[HLE17] NaAsCO (space group R-3): theoretical minimum direct band gap = 2.025 eV
[WC] anatase-type NOTa, +0.75% biaxial strain in the (001) plane: theoretical minimum direct band gap = 1.866 eV [observed: unstrained NOTa (C2/m): smallest direct gap = 2.59 eV (powder, optical)]
[r2SCANh] K3O4V (space group No. 121): theoretical E_g = 4.98 eV
[vdW-DF3-opt1] CaF2 (space group Fm-3m) (remark: without LO-TO splitting): highest-frequency Γ mode without LO–TO splitting = 328 cm-1 [observed: highest zone-centre phonon = 323 cm⁻¹ (fluorite, single crystal, 300 K, Raman spectroscopy)]
[WC] ZrO2 (space group P42/nmc): theoretical minimum direct band gap = 4.127 eV [observed: ZrO2 (tetragonal, P42/nmc): smallest direct gap = 5.87 eV (film, nanostructure, 5 nm layers in Al2O3 nanolaminate, Al2O3 absorption subtracted, optical transmission and reflection)]
[PET-OMat-S+D3(BJ) (machine-learned potential)] CdGa4Sb4Te (space group No. 160), on the lattice of CdGa4Bi4Te: lowest ω_opt(Γ) (< 0 if imaginary) = 27.34 cm-1
[r2SCAN+D3(BJ)-ATM] Na2CdGeSe4 (space group I-4): electron effective mass = 0.26 mₑ
[TM] Ba2CdO6Se (space group No. 225): volume per atom = 13.7 Å³ per atom
[PET-OMat-S+D3(BJ) (machine-learned potential)] CaLi4Sb2 (space group No. 166): compression modulus = 35 GPa
[PET-MAD-S 1.6 (machine-learned potential)] Pt3Ru (space group No. 47): volume per atom = 14.8 Å³ per atom
[MS0] NbNi2TiZn2 (space group No. 164): volume per atom = 13.2 Å³ per atom
[r2SCAN-L] GeSi3 (space group No. 115), +1.6% uniaxial strain along [100]: volume per atom = 20.9 Å³ per atom
[HISS+SOC] SrLiBi (space group P-6m2) (remark: doubtful: the gap is so narrow that the bands may be crossed or inverted): theoretical minimum direct band gap = 0.746 eV
[AM05] CoGaLa2 (space group No. 160) (remark: doubtful: the average over energy may be far from the value at the Fermi level itself, and can even change the other way): density of states within about 0.2 eV of the Fermi energy = 0.927 states/eV per atom
[PBEsol] InAlN2 (space group R-3m), +3.6% biaxial strain in the (0001) plane: volume per atom = 11.0 Å³ per atom
[optPBE-vdW] CaClInS (space group No. 160): enthalpy of formation = -1.74 eV atom⁻¹